DFT results

## orthorhombic silicon(IV) selenide
rev-vdW-DF2 results
remark: without LO-TO splitting
highest Γ-point phonon frequency: 484 cm⁻¹
lab value: highest zone-centre phonon 515 cm⁻¹ (bulk chain structure of edge-sharing tetrahedra, Raman)

## Pd3Cu3Sn2 in Pmmm
GGA-PBEsol results
remark: without LO-TO splitting
highest Γ-point phonon frequency: 206 cm⁻¹

## Ba2YZrO6 in C2/m, No. 12
MACE-MPA-0 (machine-learned potential) results
remark: without LO-TO splitting
highest Γ-point phonon frequency: 664 cm⁻¹

## Rb2NaSbO4 in I-4, No. 82
GGA-PBEsol results
remark: without LO-TO splitting
highest Γ-point phonon frequency: 712 cm⁻¹

## TlVF8 in Amm2
PET-MAD-S 1.6 (machine-learned potential) results
remark: without LO-TO splitting
highest Γ-point phonon frequency: 768 cm⁻¹

## Sn4N in Cmce
MACE-MPA-0 (machine-learned potential) results
remark: without LO-TO splitting
highest Γ-point phonon frequency: 146 cm⁻¹

## Y2Co2CAl2 in C2/m
PET-OMat-S (machine-learned potential) results
remark: without LO-TO splitting
highest Γ-point phonon frequency: 885 cm⁻¹

## tantalum(IV) sulfide, ultrathin sheet
SevenNet-0 (machine-learned potential) results
remark: without LO-TO splitting
highest Γ-point phonon frequency: 348 cm⁻¹

## C7H3F2As in P21/m, No. 11
PET-MAD-S 1.6+D3(BJ) (machine-learned potential) results
remark: doubtful: it relaxed to a cell whose proportions differ from the given one's by over 8%; without LO-TO splitting
highest Γ-point phonon frequency: 3230 cm⁻¹

## LiNbIrGa in F-43m, No. 216
GGA-PBEsol results
remark: without LO-TO splitting
highest Γ-point phonon frequency: 437 cm⁻¹

## Zn2HfPbO6 in R3
SevenNet-0 (machine-learned potential) results
remark: without LO-TO splitting
highest Γ-point phonon frequency: 684 cm⁻¹

## Li2CdSi in Fm-3m
GGA-PBEsol results
remark: without LO-TO splitting
highest Γ-point phonon frequency: 363 cm⁻¹